compound; symmetry; system; method; remark; result; expt.
InAl4P2N3; R3m; -; LDA; -; calculated bandgap energy 0.0 eV; -
gamma′-AlNi3; No. 221; +2.4% biaxial strain in the (110) plane; HISS; -; lowest zone-centre optic mode frequency (negative when imaginary) 205.0 cm-1; -
TaIn2KSe4; No. 121; -; LDA; -; V/N 28 Å³/atom; -
InHf4C2Se; No. 187; -; HISS+SOC; -; calculated bandgap energy 0.0 eV; -
HgSe; No. 154; -; PBEsol; -; V/N 25 Å³/atom; HgSe (F-43m): volume = 28.15 Å³/atom (diffraction)
GaAu2; No. 194; -; PET-OMat-S (machine-learned potential); -; lowest zone-centre optic mode frequency (negative when imaginary) 48.26 cm-1; -
MgCu2SiS3Se; Cm; -; PBEsol+U; doubtful; direction-averaged hole mass mh (harmonic mean) 0.536 m0; -
WMoAgCs3O8; No. 156; on the lattice of Cs3NaMoWO8; DD-RSH-CAM; -; calculated smallest direct gap 7.964 eV; -
Bi4SeTe5; No. 12; -; rev-vdW-DF2; doubtful: the gap is so narrow that the bands may be crossed or inverted; calculated bandgap energy 0.1 eV; -
Fr2In2I3Br; Pm; -; DD-r2SCANH; -; calculated bandgap energy 3.7 eV; -
ZnHfN2; I-42d; -; DD-r2SCANH; -; calculated bandgap energy 3.5 eV; -
LiO; No. 187; at 8 GPa; r2SCAN; -; phonon thermal conductivity κph in the plane normal to c at 300 K 13.31 W/m-K; -